Relaxed structures from a DFT study of interstitial B in CeO2 (Fm-3m)

They can include metastable forms and reference structures, such as a clean host or a free molecule. Learned potentials proposed many of the starting structures, and made any amorphous part.

A periodic cell (BCe20O40, charge +3), relaxed in r2SCAN with forces of up to 0.28 eV/Å left:
61
Lattice="-2.7188 5.4377 8.1565 8.1565 5.4377 2.7188 -8.1565 5.4377 -2.7188" pbc="T T T"
O -6.796 6.758 -1.395
Ce -0.029 0.031 -0.009
Ce -2.677 2.693 0.027
Ce -5.457 5.428 -0.048
Ce 0.025 5.384 0.031
Ce -2.724 8.165 -0.027
O 1.372 4.009 1.312
O -4.064 4.111 1.274
O -4.105 6.795 1.324
O -1.378 6.837 1.3
O -1.336 9.572 1.31
O 1.347 6.721 1.378
O 4.133 6.737 1.421
O -6.806 6.866 1.355
O -4.017 9.481 1.374
O 1.377 9.479 1.368
O -1.34 4.093 1.559
Ce -2.761 5.527 2.613
Ce -0.03 8.255 2.625
Ce 0.065 2.677 2.698
Ce 2.79 5.385 2.716
Ce -5.432 8.13 2.666
Ce -2.723 10.875 2.716
B -8.658 9.111 3.266
O -7.36 9.235 3.717
O 1.486 4.225 3.983
O -4.051 6.803 4.019
O -1.332 6.772 3.973
O 6.836 6.819 4.046
O 1.461 7.006 3.986
O -1.411 12.166 4.033
O 4.136 6.814 4.113
O -4.288 9.496 4.118
O -1.434 9.467 4.055
O 1.338 9.614 4.058
O -4.119 12.204 4.094
O -0.923 3.754 4.68
Ce 0.178 5.913 5.244
Ce -2.76 8.165 5.426
Ce 2.817 8.246 5.399
Ce -0.008 10.854 5.436
Ce -2.883 13.422 5.437
Ce -5.443 10.862 5.502
O -1.319 6.783 6.714
O -6.776 9.451 6.686
O 4.247 9.501 6.728
O -4.047 6.782 6.768
O 1.426 6.763 6.761
O -1.342 9.485 6.774
O 1.43 9.469 6.769
O -6.802 12.203 6.769
O -4.112 12.153 6.79
O -1.35 12.176 6.797
O -4.058 9.489 6.875
O 1.4 12.164 6.853
O -1.469 14.762 6.925
Ce 0.015 8.16 8.144
Ce 2.755 10.848 8.121
Ce 0.014 13.396 8.351
O 1.366 9.483 9.49
O 4.05 9.471 9.466

A periodic cell (BCe20O40, charge +1), relaxed in r2SCAN with forces of up to 0.23 eV/Å left:
61
Lattice="-2.7188 5.4377 8.1565 8.1565 5.4377 2.7188 -8.1565 5.4377 -2.7188" pbc="T T T"
B -5.972 6.046 -1.716
O -6.409 4.739 -1.626
O -3.993 3.954 -1.198
Ce -2.7 2.682 0.019
Ce -0.053 5.495 0.015
Ce -2.694 8.216 0.073
Ce -5.27 5.242 0.484
O 1.227 1.566 1.178
O 1.356 4.249 1.333
O -6.756 6.742 1.33
O -1.255 9.501 1.335
O -1.339 4.093 1.388
O -4.009 6.777 1.36
O -1.349 6.802 1.425
O 1.356 7.062 1.389
O -4.041 9.513 1.36
O -3.986 3.97 1.561
Ce -0.031 2.793 2.746
Ce 2.713 5.455 2.728
Ce -5.442 8.179 2.724
Ce -2.713 10.886 2.721
Ce -2.659 5.43 2.821
Ce -0.059 8.107 2.8
O 1.363 4.044 4.093
O -1.354 4.1 4.107
O 1.325 6.734 4.108
O -4.098 6.786 4.056
O -1.365 6.817 4.112
O 4.044 6.761 4.093
O 6.755 6.785 4.056
O 1.363 9.416 4.062
O -9.596 9.5 4.062
O -6.818 9.539 4.137
O -4.11 9.504 4.081
O -1.381 9.537 4.062
O -4.062 12.178 4.123
O -1.349 12.282 4.062
Ce -2.751 8.19 5.426
Ce -0.056 10.947 5.402
Ce -0.011 5.44 5.487
Ce 2.727 8.033 5.524
Ce -5.437 10.803 5.46
Ce -2.749 13.596 5.459
O -7.385 11.901 6.584
O -4.126 6.82 6.739
O -1.387 9.596 6.747
O 1.345 9.596 6.721
O -1.367 6.827 6.769
O 1.382 6.848 6.82
O -4.051 9.534 6.808
O -4.283 12.249 6.848
O -1.422 12.252 6.806
O 1.32 12.288 6.768
O 4.067 9.486 6.875
Ce -0.028 8.413 8.009
Ce 2.679 10.882 8.112
Ce 0.028 13.591 8.144
O 1.344 9.395 9.489
O 4.005 9.533 9.521
O 1.331 12.146 9.492
Ce 5.256 10.904 10.722

A periodic cell (BCe20O40, charge -1), relaxed in r2SCAN with forces of up to 0.17 eV/Å left:
61
Lattice="-2.7188 5.4377 8.1565 8.1565 5.4377 2.7188 -8.1565 5.4377 -2.7188" pbc="T T T"
O -4.094 4.09 -1.354
O -4.181 6.807 -1.354
Ce -2.724 2.771 -0.055
Ce -5.441 5.428 0.015
Ce -0.002 5.392 0.031
Ce -2.769 8.113 -0.004
B 0.021 1.984 0.73
O -1.143 1.477 1.237
O 1.175 1.478 1.258
O -4.092 4.095 1.323
O -6.793 6.871 1.345
O -1.378 9.532 1.304
O 1.356 9.543 1.317
O -1.385 4.143 1.449
O -4.088 6.793 1.362
O -1.367 6.824 1.357
O 1.362 6.829 1.354
O -4.074 9.508 1.362
O 1.398 4.156 1.458
Ce -2.722 5.47 2.721
Ce 2.762 5.485 2.71
Ce -0.001 8.163 2.713
Ce -2.73 10.825 2.732
Ce -5.406 8.17 2.758
Ce 0.011 2.951 3.013
O -9.499 9.395 4.033
O -1.365 12.276 4.035
O -4.069 6.8 4.068
O -1.328 6.839 4.078
O 4.195 6.804 4.066
O 1.411 6.854 4.074
O -6.788 9.537 4.119
O -4.063 9.509 4.08
O -1.354 9.54 4.06
O 1.361 9.556 4.052
O -4.083 12.2 4.058
O -1.373 4.158 4.167
O 1.395 4.178 4.182
Ce 2.752 8.179 5.413
Ce -5.458 10.871 5.443
Ce -0.005 10.883 5.421
Ce -2.757 13.492 5.401
Ce 0.037 5.526 5.488
Ce -2.712 8.125 5.494
O -4.099 6.685 6.738
O -1.331 6.712 6.772
O 1.38 6.853 6.804
O -4.107 9.502 6.783
O -1.329 9.511 6.777
O 1.368 9.545 6.761
O 4.082 9.495 6.76
O -4.127 12.179 6.795
O -1.378 12.178 6.777
O 1.359 12.25 6.78
Ce -2.73 15.996 7.947
Ce 0.019 8.234 8.12
Ce 2.714 10.876 8.116
Ce 0.012 13.562 8.15
O 4.051 9.387 9.434
O 1.37 9.534 9.493
O 1.364 12.26 9.497

A periodic cell (BCe20O40, atomic moments summing to 1 μB), relaxed in r2SCAN with forces of up to 0.35 eV/Å left:
61
Lattice="-2.7188 5.4377 8.1565 8.1565 5.4377 2.7188 -8.1565 5.4377 -2.7188" pbc="T T T"
O -6.978 6.905 -1.452
O -4.09 4.094 -1.352
O -4.184 6.809 -1.356
Ce -2.724 2.771 -0.052
Ce -5.448 5.43 0.016
Ce -0.002 5.392 0.033
Ce -2.771 8.111 -0.009
B 0.017 1.961 0.757
O -1.151 1.464 1.25
O -4.099 4.093 1.325
O -1.389 9.519 1.307
O 1.365 9.531 1.325
O -1.391 4.142 1.441
O -4.083 6.795 1.357
O -1.364 6.828 1.353
O 1.361 6.828 1.355
O -6.783 6.868 1.354
O -4.074 9.502 1.359
O 1.404 4.156 1.454
Ce -2.721 5.469 2.717
Ce 2.763 5.484 2.712
Ce 0 8.17 2.709
Ce -2.724 10.829 2.726
Ce -5.405 8.167 2.756
Ce 0.012 2.962 3.029
O -9.486 9.383 4.027
O -1.376 12.274 4.041
O -4.072 6.796 4.063
O -1.321 6.847 4.069
O 4.193 6.806 4.069
O 1.412 6.866 4.07
O -6.784 9.535 4.124
O -4.066 9.51 4.074
O -1.354 9.543 4.057
O 1.355 9.557 4.056
O -4.083 12.202 4.059
O -1.388 4.175 4.172
O 1.41 4.195 4.196
Ce 2.749 8.179 5.413
Ce -5.456 10.87 5.441
Ce -0.008 10.89 5.416
Ce -2.754 13.496 5.397
Ce 0.034 5.528 5.487
Ce -2.711 8.124 5.481
O -4.102 6.689 6.736
O -1.326 6.719 6.772
O 1.385 6.855 6.801
O -4.104 9.499 6.78
O -1.329 9.512 6.774
O 4.08 9.489 6.751
O 1.368 9.551 6.756
O -4.126 12.177 6.794
O -1.381 12.178 6.779
O 1.356 12.252 6.783
Ce -2.729 15.984 7.947
Ce 0.021 8.236 8.118
Ce 2.717 10.876 8.117
Ce 0.014 13.565 8.152
O 4.043 9.374 9.423
O 1.372 9.538 9.495
O 1.362 12.263 9.495

A periodic cell (BCe20O40, charge +2, atomic moments summing to 0.9 μB), relaxed in r2SCAN with forces of up to 0.24 eV/Å left:
61
Lattice="-2.7188 5.4377 8.1565 8.1565 5.4377 2.7188 -8.1565 5.4377 -2.7188" pbc="T T T"
B -5.97 6.046 -1.721
O -6.408 4.738 -1.631
O -3.992 3.949 -1.199
Ce -2.7 2.686 0.022
Ce -0.056 5.492 0.015
Ce -2.697 8.208 0.07
Ce -5.27 5.242 0.482
O 1.228 1.565 1.17
O 1.359 4.259 1.326
O -6.754 6.739 1.344
O -1.257 9.496 1.333
O -1.338 4.101 1.386
O -4.006 6.777 1.368
O -1.344 6.803 1.428
O 1.355 7.064 1.387
O -4.036 9.513 1.357
O -3.987 3.967 1.568
Ce -0.029 2.788 2.744
Ce 2.711 5.453 2.729
Ce -5.442 8.184 2.722
Ce -2.713 10.889 2.723
Ce -2.656 5.427 2.819
Ce -0.056 8.112 2.799
O -1.357 4.104 4.109
O 1.368 4.05 4.098
O 1.322 6.734 4.106
O -4.099 6.785 4.055
O -1.365 6.819 4.109
O 4.038 6.758 4.093
O 6.749 6.78 4.051
O 1.36 9.414 4.068
O -9.599 9.499 4.062
O -6.82 9.538 4.137
O -4.11 9.502 4.079
O -1.381 9.534 4.062
O -4.065 12.181 4.121
O -1.352 12.276 4.068
Ce -2.752 8.192 5.426
Ce -0.06 10.948 5.399
Ce -0.011 5.438 5.486
Ce 2.726 8.031 5.524
Ce -5.438 10.808 5.464
Ce -2.75 13.594 5.457
O -7.384 11.9 6.579
O -4.125 6.818 6.737
O -1.385 9.596 6.746
O 1.344 9.601 6.723
O -1.369 6.827 6.766
O 1.38 6.851 6.813
O -4.045 9.532 6.806
O -1.419 12.251 6.811
O 1.32 12.287 6.771
O 4.063 9.489 6.877
O -4.273 12.249 6.851
Ce -0.027 8.41 8.011
Ce 2.681 10.881 8.116
Ce 0.029 13.596 8.147
O 1.345 9.398 9.488
O 4.004 9.535 9.523
O 1.33 12.143 9.49
Ce 5.256 10.904 10.726

A periodic cell (BCe20O40, charge +3), relaxed in r2SCAN with forces of up to 0.23 eV/Å left:
61
Lattice="-2.7188 5.4377 8.1565 8.1565 5.4377 2.7188 -8.1565 5.4377 -2.7188" pbc="T T T"
O -6.74 6.741 -1.42
O -3.921 6.922 -1.293
Ce -5.464 5.492 -0.053
Ce -2.627 2.612 0.021
Ce -2.701 8.209 0.002
Ce 0.05 5.359 0.081
O -4.063 4.064 1.097
O -6.786 6.807 1.327
O -1.363 6.775 1.331
O 1.323 9.41 1.346
O -1.361 9.521 1.331
O -1.33 4.024 1.361
O 1.393 4.007 1.362
O 1.347 6.688 1.414
O -4.108 6.784 1.35
O 4.071 6.91 1.366
O -4.079 9.495 1.388
Ce -2.736 5.463 2.613
Ce 0.025 2.675 2.701
Ce -5.409 8.099 2.675
Ce 0 8.181 2.69
Ce -2.683 10.855 2.708
Ce 2.756 5.405 2.753
O -6.982 9.31 3.926
O -1.374 4.079 4.001
O 1.354 4.09 4.019
O -1.391 6.798 3.979
O -9.519 9.514 4.04
O 1.404 9.563 4.044
O -4.087 6.841 4.05
O 4.14 6.777 4.08
O 6.844 6.76 4.051
O -1.34 9.5 4.065
O -4.071 9.586 4.122
O -1.358 12.225 4.067
O -4.09 12.342 4.078
O 1.37 6.835 4.166
O -7.064 11.583 4.427
B -7.182 10.283 4.865
Ce -0.115 5.449 5.194
Ce 2.803 8.232 5.297
Ce -2.704 8.13 5.424
Ce -10.844 10.836 5.378
Ce 0 10.815 5.412
Ce -2.652 13.677 5.385
Ce -4.964 11.058 5.588
O -7.07 9.88 6.176
O 4.089 9.58 6.644
O -1.384 6.808 6.688
O -4.078 6.773 6.78
O 1.387 9.246 6.76
O -1.348 9.497 6.817
O 1.356 12.067 6.783
O -1.336 12.171 6.781
O -4.092 9.514 6.859
O -3.888 12.317 6.858
Ce 2.738 10.851 8.118
Ce -0.128 13.341 8.148
Ce 0.005 8.149 8.18
O 4.094 9.528 9.427
O 1.358 9.612 9.502

A periodic cell (BCe39O78, charge +3), relaxed in r2SCAN with forces of up to 0.10 eV/Å left:
118
Lattice="-8.1565 5.4377 8.1565 -8.1565 -8.1565 5.4377 8.1565 5.4377 8.1565" pbc="T T T"
Ce -0.052 0.029 0.052
O -1.364 -1.322 1.371
Ce -2.732 0.007 2.729
O -4.071 -4.068 4.082
O -4.096 -1.326 4.097
O -1.378 -1.336 4.087
O -4.118 1.423 4.128
O -1.4 1.378 4.074
O 1.332 1.372 4.053
Ce -2.755 -2.69 5.444
Ce -0.018 0.031 5.417
Ce -2.714 2.711 5.397
Ce 2.696 2.75 5.418
Ce -5.448 -5.404 5.461
Ce -5.468 -0.006 5.48
B -6.004 3.707 6.016
O -4.705 3.826 6.447
O -6.809 -6.803 6.761
O -6.791 -4.086 6.798
O -4.096 -4.075 6.804
O -6.811 -1.374 6.824
O -4.101 -1.361 6.815
O -1.39 -1.332 6.804
O -6.818 1.307 6.844
O -1.363 1.397 6.778
O 1.338 1.407 6.773
O -1.599 4.116 6.812
O 1.248 4.098 6.809
O 4.006 4.095 6.805
O -4.067 1.334 6.894
O -6.968 3.876 6.963
Ce -8.149 -5.424 8.161
Ce -5.442 -2.706 8.18
Ce -8.159 -0.04 8.189
Ce -2.738 0.011 8.166
Ce -0.039 2.734 8.165
Ce 2.7 5.439 8.18
Ce -5.455 2.565 8.395
O -4.059 4.059 9.407
O -9.459 -4.086 9.53
O -6.767 -4.065 9.523
O -4.027 -4.075 9.525
O -6.796 -1.37 9.549
O -1.361 -1.346 9.521
O -9.503 1.399 9.537
O -1.374 1.385 9.517
O 1.337 1.358 9.499
O -1.346 4.119 9.534
O 1.355 4.079 9.529
O 4.071 4.12 9.533
O -4.08 -1.371 9.552
O -9.489 -1.34 9.553
O -6.807 1.317 9.631
O -4.085 1.321 9.61
O -6.797 4.059 9.584
Ce -8.17 -2.697 10.89
Ce -2.727 -2.714 10.894
Ce -0.023 0.032 10.881
Ce -10.769 0.113 10.894
Ce -2.705 2.721 10.903
Ce 2.71 2.731 10.878
Ce -8.163 2.761 10.931
Ce -5.456 5.448 10.874
Ce 0.02 5.422 10.902
Ce -5.433 -0.048 10.963
O -12.137 -1.356 12.213
O -1.328 -1.368 12.249
O 1.357 1.344 12.234
O -1.356 1.351 12.224
O -6.804 4.097 12.249
O -4.097 4.075 12.189
O -4.128 6.802 12.218
O 1.271 6.753 12.242
O -6.784 -1.354 12.272
O -4.058 -1.365 12.272
O -9.462 -1.308 12.296
O -9.499 1.403 12.258
O -4.074 1.366 12.268
O -1.371 4.059 12.251
O 1.357 4.06 12.259
O -1.454 6.76 12.251
O -6.795 1.367 12.369
Ce -2.724 0.011 13.604
Ce -5.443 2.728 13.621
Ce 0.004 2.715 13.599
Ce -2.78 5.399 13.579
Ce -0.228 7.995 13.623
Ce -10.811 -2.636 13.685
Ce -8.14 0.016 13.653
O -12.228 -1.344 14.949
O -4.087 1.346 14.934
O -1.35 1.355 14.949
O -6.845 4.123 14.92
O -4.116 4.089 14.912
O -4.113 6.822 14.927
O -1.361 -1.355 14.958
O -9.51 -1.327 14.992
O -6.775 -1.337 14.974
O -4.077 -1.344 15
O -9.54 1.404 14.951
O -1.364 4.068 14.959
O -1.429 6.746 14.984
O -1.445 9.493 14.958
O -6.808 1.389 15.207
Ce -5.467 5.552 16.213
Ce -10.901 0.026 16.316
Ce -5.385 -0.016 16.32
Ce -2.669 2.726 16.271
Ce -8.25 2.804 16.252
Ce -2.765 8.191 16.34
O -3.965 1.535 17.586
O -6.78 4.071 17.586
O -3.987 4.298 17.575
O -9.402 1.339 17.665
O -4.087 6.891 17.669
O -6.421 1.081 18.307
Ce -5.249 3.204 18.849
O -6.736 4.07 20.33

A periodic cell (BCe20O40, charge +3), relaxed in HSE06 with forces of up to 0.19 eV/Å left:
61
Lattice="-2.7188 5.4377 8.1565 8.1565 5.4377 2.7188 -8.1565 5.4377 -2.7188" pbc="T T T"
O -6.803 6.749 -1.394
Ce -5.466 5.423 -0.053
Ce -2.681 2.693 0.025
Ce 0.038 5.379 0.031
Ce -2.721 8.18 -0.031
O 1.366 3.996 1.297
O -4.077 4.104 1.262
O -4.11 6.797 1.322
O -6.801 6.888 1.348
O -1.38 6.857 1.289
O -1.318 9.587 1.309
O 1.36 6.719 1.372
O 4.13 6.745 1.42
O -4.003 9.478 1.379
O 1.382 9.461 1.389
O -1.345 4.106 1.585
Ce -2.774 5.546 2.593
Ce -0.036 8.261 2.629
Ce 0.066 2.677 2.694
Ce 2.79 5.378 2.721
Ce -5.427 8.127 2.668
Ce -2.715 10.886 2.717
B -8.677 9.118 3.282
O -7.382 9.23 3.717
O 1.5 4.236 3.973
O -4.044 6.812 4.02
O -1.322 6.754 3.97
O 6.838 6.83 4.025
O 1.45 7.016 4.005
O -1.455 9.457 4.048
O -1.405 12.159 4.019
O 4.139 6.811 4.116
O -4.321 9.504 4.131
O 1.33 9.636 4.065
O -4.106 12.221 4.096
O -0.929 3.758 4.7
Ce 0.184 5.908 5.242
Ce -2.757 8.16 5.433
Ce 2.821 8.255 5.406
Ce -0.009 10.855 5.438
Ce -2.882 13.422 5.425
Ce -5.425 10.876 5.524
O -1.319 6.782 6.711
O -6.77 9.458 6.662
O 4.249 9.511 6.715
O 1.424 6.742 6.761
O -4.043 6.769 6.768
O -1.327 9.477 6.767
O 1.44 9.46 6.776
O -1.355 12.147 6.79
O -6.801 12.21 6.777
O -4.103 12.159 6.782
O -4.041 9.479 6.898
O 1.406 12.154 6.854
O -1.483 14.728 6.941
Ce -2.748 5.468 8.143
Ce 0.017 8.156 8.142
Ce 2.75 10.844 8.116
Ce 0.017 13.386 8.348
O 1.35 9.488 9.499
O 4.037 9.463 9.454

A periodic cell (BCe20O40, charge +2, net moment 1 μB), relaxed in HSE06 with forces of up to 0.21 eV/Å left:
61
Lattice="-2.7188 5.4377 8.1565 8.1565 5.4377 2.7188 -8.1565 5.4377 -2.7188" pbc="T T T"
O -6.789 6.737 -1.371
O -4.084 6.769 -1.338
Ce -2.682 2.695 0.027
Ce -5.466 5.415 -0.041
Ce 0.035 5.377 0.018
Ce -2.72 8.182 -0.029
O 1.358 3.994 1.277
O -4.084 4.095 1.259
O -4.096 6.794 1.336
O -1.375 6.845 1.261
O -1.311 9.576 1.318
O 1.351 6.704 1.354
O 4.117 6.753 1.426
O -6.796 6.851 1.361
O -3.99 9.48 1.383
O 1.385 9.451 1.388
O -1.341 4.106 1.603
Ce -2.775 5.553 2.605
Ce -0.025 8.243 2.645
Ce 0.088 2.662 2.693
Ce 2.788 5.385 2.725
Ce -5.427 8.114 2.657
Ce -2.706 10.878 2.717
B -8.644 9.099 3.265
O -7.348 9.164 3.709
O 1.538 4.142 3.921
O -1.413 6.824 3.92
O -4.083 6.803 4.029
O 6.851 6.831 4.015
O 1.515 7.02 3.966
O -1.398 12.143 4.006
O 4.17 6.805 4.114
O -4.321 9.498 4.13
O -1.449 9.475 4.054
O 1.319 9.621 4.066
O -4.084 12.214 4.086
O -0.908 3.684 4.684
Ce 0.138 5.866 5.259
Ce -2.765 8.163 5.43
Ce 2.802 8.228 5.402
Ce -0.011 10.852 5.439
Ce -2.876 13.426 5.422
Ce -5.437 10.902 5.512
O -6.776 9.463 6.655
O 4.252 9.501 6.719
O -4.083 6.768 6.762
O -1.409 6.843 6.78
O -1.325 9.503 6.757
O 1.434 9.468 6.767
O -4.112 12.166 6.767
O -1.37 12.172 6.783
O 1.455 6.795 6.855
O -4.046 9.478 6.907
O 1.387 12.13 6.872
O -1.449 14.774 6.917
Ce -2.748 5.481 8.14
Ce 0.021 8.154 8.14
Ce 2.743 10.839 8.112
Ce 0.009 13.384 8.348
O 1.356 9.487 9.495
O 4.048 9.461 9.463

A periodic cell (BCe20O40, charge +1), relaxed in HSE06 with forces of up to 0.14 eV/Å left:
61
Lattice="-2.7188 5.4377 8.1565 8.1565 5.4377 2.7188 -8.1565 5.4377 -2.7188" pbc="T T T"
B -5.99 6.061 -1.713
O -6.42 4.76 -1.627
O -3.983 3.933 -1.195
Ce -2.7 2.685 0.017
Ce -0.061 5.488 0.012
Ce -2.675 8.229 0.089
Ce -5.272 5.242 0.476
O 1.219 1.585 1.164
O 1.366 4.287 1.325
O -1.256 9.489 1.339
O -1.342 4.084 1.392
O -6.754 6.724 1.356
O -4.007 6.78 1.355
O -1.338 6.788 1.423
O 1.36 7.102 1.397
O -4.03 9.524 1.359
O -3.997 3.988 1.565
Ce 2.718 5.458 2.734
Ce -5.448 8.174 2.728
Ce -2.716 10.886 2.725
Ce -0.032 2.796 2.751
Ce -2.656 5.431 2.821
Ce -0.065 8.09 2.812
O 6.734 6.766 4.048
O 1.367 4.031 4.082
O -1.355 4.112 4.105
O 1.323 6.717 4.109
O -4.089 6.769 4.061
O -1.365 6.827 4.1
O 4.035 6.776 4.098
O 1.368 9.401 4.055
O -9.602 9.492 4.054
O -6.825 9.546 4.13
O -4.11 9.489 4.09
O -1.382 9.548 4.066
O -4.052 12.171 4.116
O -1.348 12.286 4.063
Ce -2.746 8.192 5.427
Ce -5.429 10.796 5.448
Ce -0.059 10.957 5.401
Ce -0.011 5.445 5.491
Ce 2.727 8.023 5.529
Ce -2.747 13.606 5.459
O -7.404 11.892 6.572
O -4.126 6.826 6.744
O -1.372 6.811 6.747
O -1.37 9.581 6.747
O 1.343 9.608 6.731
O 1.393 6.865 6.814
O -4.035 9.545 6.803
O -1.438 12.238 6.801
O -4.301 12.266 6.849
O 1.317 12.293 6.788
O 4.069 9.471 6.886
Ce -0.024 8.415 8.005
Ce 2.684 10.881 8.11
Ce 0.031 13.587 8.134
O 1.351 9.369 9.483
O 4.008 9.553 9.529
O 1.333 12.114 9.501
Ce 5.255 10.907 10.713

A periodic cell (BCe20O40, charge +1, net moment 2 μB), relaxed in HSE06 with forces of up to 0.12 eV/Å left:
61
Lattice="-2.7188 5.4377 8.1565 8.1565 5.4377 2.7188 -8.1565 5.4377 -2.7188" pbc="T T T"
B -6.025 6.084 -1.702
O -6.455 4.792 -1.591
O -4.731 6.471 -1.547
O -4.049 3.887 -1.121
Ce -2.697 2.682 0.023
Ce -0.066 5.48 0.013
Ce -2.648 8.232 0.092
Ce -5.257 5.224 0.487
O 1.188 1.616 1.069
O -1.39 4.144 1.347
O 1.404 4.352 1.278
O -3.982 6.766 1.332
O -3.992 9.523 1.335
O -1.231 9.476 1.326
O -6.703 6.679 1.394
O -1.326 6.797 1.445
O 1.371 7.149 1.396
O -4.003 3.981 1.596
Ce -0.021 2.785 2.747
Ce 2.727 5.458 2.735
Ce -5.443 8.178 2.73
Ce -2.717 10.886 2.733
Ce -2.639 5.431 2.824
Ce -0.062 8.091 2.813
O 6.685 6.726 4.019
O -4.1 6.757 4.042
O -4.076 9.449 4.027
O 1.456 4.062 4.131
O 1.307 6.708 4.096
O -1.373 6.837 4.095
O 4.007 6.767 4.091
O 1.381 9.394 4.054
O -9.623 9.464 4.101
O -6.89 9.51 4.103
O -1.37 9.543 4.054
O -4.029 12.213 4.069
O -1.375 12.237 4.13
O -1.383 4.153 4.16
Ce -2.751 8.187 5.417
Ce -0.06 10.955 5.406
Ce -0.019 5.441 5.489
Ce 2.726 8.023 5.532
Ce -5.455 10.821 5.471
Ce -2.742 13.599 5.466
O -4.131 6.824 6.722
O -1.393 6.781 6.711
O -1.36 9.561 6.721
O 1.343 9.627 6.728
O 1.334 6.917 6.781
O -3.993 9.494 6.831
O -1.399 12.223 6.827
O 1.327 12.3 6.791
O 4.058 9.472 6.901
O -4.204 12.318 6.9
Ce -0.015 8.424 7.993
Ce 2.684 10.878 8.105
Ce 0.025 13.582 8.135
O 1.364 9.333 9.469
O 4.001 9.574 9.528
O 1.334 12.087 9.487
Ce 5.243 10.913 10.701

A periodic cell (BCe20O40, charge -1), relaxed in HSE06 with forces of up to 0.32 eV/Å left:
61
Lattice="-2.7188 5.4377 8.1565 8.1565 5.4377 2.7188 -8.1565 5.4377 -2.7188" pbc="T T T"
O -6.985 6.903 -1.456
O -4.076 4.086 -1.353
O -4.185 6.803 -1.356
Ce -2.69 2.769 -0.049
Ce -5.451 5.421 0.019
Ce 0.001 5.363 0.045
Ce -2.758 8.116 -0.007
B 0.013 2.019 0.705
O -1.148 1.465 1.256
O -4.12 4.087 1.325
O -4.076 6.803 1.348
O -1.363 6.841 1.342
O -1.382 9.517 1.33
O 1.37 9.529 1.349
O -1.439 4.202 1.438
O -6.782 6.839 1.375
O 1.356 6.849 1.359
O 4.065 6.822 1.356
O -4.075 9.506 1.358
O 1.444 4.218 1.454
Ce -2.725 5.477 2.718
Ce 2.77 5.486 2.714
Ce -0.005 8.165 2.71
Ce -2.718 10.826 2.737
Ce -5.407 8.168 2.751
Ce 0.008 2.923 2.953
O -4.081 6.799 4.038
O -1.327 6.837 4.043
O 4.203 6.809 4.079
O 1.424 6.85 4.079
O -9.492 9.392 4.058
O -6.78 9.531 4.121
O -4.071 9.514 4.063
O -1.352 9.545 4.065
O 1.348 9.547 4.07
O -4.076 12.213 4.071
O -1.372 12.258 4.074
O -1.376 4.147 4.159
O 1.397 4.16 4.178
Ce 2.75 8.177 5.421
Ce -5.46 10.874 5.437
Ce -0.006 10.884 5.423
Ce -2.745 13.503 5.419
Ce 0.041 5.503 5.468
Ce -2.713 8.109 5.52
O -4.144 6.685 6.674
O -1.284 6.706 6.7
O 1.391 6.842 6.807
O -4.114 9.51 6.765
O -1.315 9.514 6.767
O 1.359 9.537 6.768
O 4.071 9.493 6.76
O -4.137 12.18 6.786
O -1.382 12.175 6.787
O 1.352 12.252 6.8
Ce -2.724 16.064 7.979
Ce -0.017 8.221 8.122
Ce 2.707 10.864 8.117
Ce 0.004 13.565 8.167
O 4.07 9.39 9.446
O 1.384 9.522 9.491

A periodic cell (BCe20O40, charge -1), relaxed in HSE06:
61
Lattice="-2.7188 5.4377 8.1565 8.1565 5.4377 2.7188 -8.1565 5.4377 -2.7188" pbc="T T T"
O -4.202 6.806 -1.361
O -4.08 4.094 -1.345
Ce -2.745 2.78 -0.079
Ce -5.439 5.405 0.043
Ce -0.007 5.415 0.036
Ce -2.766 8.113 -0.012
B 0.024 1.976 0.755
O -1.148 1.498 1.223
O 1.185 1.499 1.246
O -4.12 4.084 1.301
O -4.062 6.787 1.325
O -1.359 6.833 1.315
O -4.086 9.494 1.331
O -1.427 4.181 1.404
O 1.428 4.201 1.434
O -6.741 6.815 1.388
O 1.333 6.833 1.357
O 4.028 6.832 1.362
O -1.431 9.494 1.351
O 1.399 9.516 1.395
Ce -2.708 5.469 2.709
Ce 2.749 5.475 2.711
Ce -5.409 8.166 2.748
Ce 0.005 8.162 2.717
Ce -2.738 10.807 2.743
Ce 0.001 2.945 3.014
O -4.119 6.756 3.995
O -1.27 6.815 3.995
O -9.446 9.342 4.033
O -4.094 9.551 4.014
O -1.32 9.585 4.04
O 4.226 6.793 4.072
O 1.453 6.867 4.073
O 1.364 9.551 4.088
O -4.078 12.203 4.061
O -1.401 12.243 4.085
O -1.437 4.199 4.195
O 1.425 4.207 4.23
O -6.775 9.542 4.154
Ce 2.761 8.174 5.419
Ce -5.457 10.876 5.441
Ce -0.007 10.887 5.433
Ce -2.756 13.504 5.403
Ce 0.037 5.514 5.491
Ce -2.705 8.126 5.468
O -4.206 6.682 6.732
O 4.071 9.48 6.724
O -1.23 6.707 6.771
O 1.421 6.861 6.804
O -4.137 9.533 6.818
O -1.272 9.54 6.837
O 1.383 9.543 6.769
O -4.143 12.172 6.784
O -1.406 12.163 6.797
O 1.331 12.258 6.803
Ce -2.733 16.003 7.973
Ce 0.045 8.249 8.105
Ce 2.719 10.877 8.118
Ce 0 13.565 8.154
O 4.028 9.352 9.39
O 1.374 9.539 9.485
